Task: estimate the DFT (r2SCAN) result for RhCo7 (P-6m2) (-1.2% biaxial strain in the (11-20) plane).
Answer: total magnetic moment per atom 1.66 Bohr magnetons per atom

Task: estimate the DFT (r2SCAN) result for Ba2SrCu3As3 (R32) (R32-type order, 42% pairs of dissimilar atoms).
Answer: volume per atom 24.2 Å3/atom

Q: What does MACE-MPA-0 (machine-learned potential) give for CeCu2Si2 (I4/mmm) (remark: without LO-TO splitting)?
A: The ω_max(Γ) is 409 cm-1.

Q: What does r2SCAN+SOC give for CrOF2 (P4/mmm) (remark: not the ground state)?
A: The calculated band gap is 0.00 eV.

Task: estimate the WC result for HfNb2Cu (P4/mmm).
Answer: electronic DOS in a window of about ±0.2 eV centered on the Fermi energy 0.904 states/eV per atom

Q: What does MACE-MPA-0 (machine-learned potential) give for CdHg2ZnTe4 (I-4)?
A: The G_VRH is 14.70 GPa, the VRH Young's modulus is 38.87 GPa, the C11 is 47.88 GPa, the C12 is 30.49 GPa, the C13 is 30.80 GPa and the C33 is 47.70 GPa.

Q: What does HSE06+D3(BJ) give for Mo3SSe5 (Cm) (-1.5% equibiaxial strain in (001))?
A: The calculated band gap is 1.29 eV.

Task: estimate the DFT (r2SCAN) result for Cu3Co5 (Pmm2) (at the lattice parameters of Rh3Co5).
Answer: total magnetic moment per atom 1.17 Bohr magnetons per atom

Q: What does SevenNet-0 (machine-learned potential) give for Li3MgV2Pd18 (I4mm) (remark: without LO-TO splitting)?
A: The ω_max(Γ) is 311 cm-1.

Q: What does GAM give for PdNi2Ge4 (R-3m)?
A: The electronic DOS in a window of about ±0.2 eV centered on the Fermi energy is 0.351 states/eV per atom.

Q: What does hybrid DFT (HSE06) give for Be2AlGaSi2N6 (P1)?
A: The electron effective mass is 0.38 mₑ.

Task: estimate the DFT (PBEsol) result for LaPd5 (F-43m).
Answer: volume per atom 17.5 Å3/atom
Experimentally, LaPd5 (P6/mmm) has a volume of 17.97 Å³/atom (diffraction).